* PdCu (space group Pmmn): MACE-MPA-0 (machine-learned potential) G_VRH 48.03 GPa, aggregate Young's modulus Y (VRH) 130.1 GPa, Poisson's ratio (Voigt–Reuss–Hill average) 0.354, v_L (polycrystal) 4.562 km s⁻¹, polycrystalline transverse sound velocity 2.170 km s⁻¹, Debye temperature (elastic) 302.7 K
* Zn₃Cd₂MgS₆ (space group P3m1), P3m1 order with 21% unlike pairs: PET-MAD-S 1.6+D3(BJ) (machine-learned potential) G_VRH 22.63 GPa, aggregate Young's modulus Y (VRH) 61.08 GPa, elastic modulus C11 102.8 GPa, elastic modulus C12 49.57 GPa, elastic modulus C13 45.12 GPa, elastic modulus C33 125.8 GPa
* Mo₂Al₂WC₅ (space group R3m): PET-OMAD-S (machine-learned potential) G_VRH 97.05 GPa, aggregate Young's modulus Y (VRH) 259.0 GPa, elastic modulus C11 399.1 GPa, elastic modulus C12 173.3 GPa, elastic modulus C13 188.3 GPa, elastic modulus C33 449.9 GPa
* V5RhZn2 (space group P-4m2): MACE-MPA-0 (machine-learned potential) G_VRH 55.12 GPa, aggregate Young's modulus Y (VRH) 146.8 GPa, elastic modulus C11 238.4 GPa, elastic modulus C12 75.98 GPa, elastic modulus C13 105.4 GPa, elastic modulus C33 264.9 GPa
* SrNb2O6 (space group P-31m): SevenNet-0 (machine-learned potential) G_VRH 34.50 GPa, aggregate Young's modulus Y (VRH) 91.25 GPa, elastic modulus C11 182.8 GPa, elastic modulus C12 99.77 GPa, elastic modulus C13 52.18 GPa, elastic modulus C33 84.91 GPa
* In2TiF6 (space group P-3m1): PET-MAD-S 1.6 (machine-learned potential) (remark: doubtful: the cell is unstable against strain in DFT) G_VRH 11.66 GPa, aggregate Young's modulus Y (VRH) 31.87 GPa, elastic modulus C11 58.15 GPa, elastic modulus C12 41.31 GPa, elastic modulus C13 27.60 GPa, elastic modulus C33 53.22 GPa
* AlCoPt (space group P6₃/mmc): MACE-MPA-0 (machine-learned potential) G_VRH 73.72 GPa, aggregate Young's modulus Y (VRH) 198.8 GPa, E − E(C2/m) 58.93 meV atom⁻¹, Poisson's ratio (Voigt–Reuss–Hill average) 0.348, v_L (polycrystal) 5.214 km s⁻¹, polycrystalline transverse sound velocity 2.516 km s⁻¹
* V₂BiGaO₈ (space group P-1): PET-OMAD-S (machine-learned potential) G_VRH 41.28 GPa, aggregate Young's modulus Y (VRH) 107.0 GPa, Poisson's ratio (Voigt–Reuss–Hill average) 0.295, v_L (polycrystal) 4.799 km s⁻¹, polycrystalline transverse sound velocity 2.586 km s⁻¹, Debye temperature (elastic) 381.9 K
* TiAg5 (space group P4/mmm): EAM (force field) G_VRH 30.01 GPa, aggregate Young's modulus Y (VRH) 82.13 GPa, elastic modulus C11 163.2 GPa, elastic modulus C12 61.79 GPa, elastic modulus C13 91.85 GPa, elastic modulus C33 120.4 GPa
* CuGe₂P₃ (space group Imm2): PET-OMAD-S (machine-learned potential) G_VRH 40.62 GPa, aggregate Young's modulus Y (VRH) 105.5 GPa, Poisson's ratio (Voigt–Reuss–Hill average) 0.298, v_L (polycrystal) 5.666 km s⁻¹, polycrystalline transverse sound velocity 3.037 km s⁻¹, Debye temperature (elastic) 378.7 K [measured: CuGe2P3 (alloy, F-43m): Debye temperature 429 K (from elastic constants, quoted from the elastic-constant study of Tu Hailing et al.)]
* CuIrNiAl (space group Pmmm): DFT (PBEsol) (remark: doubtful: differences from other cells or methods may come from unequal k-meshes, smearings or other settings) G_VRH 83.13 GPa, aggregate Young's modulus Y (VRH) 221.4 GPa
* PdCo₄Fe₂ (space group R3m): MACE-MPA-0 (machine-learned potential) G_VRH 58.43 GPa, aggregate Young's modulus Y (VRH) 157.3 GPa, elastic modulus C11 300.3 GPa, elastic modulus C12 131.0 GPa, elastic modulus C13 95.48 GPa, elastic modulus C33 294.4 GPa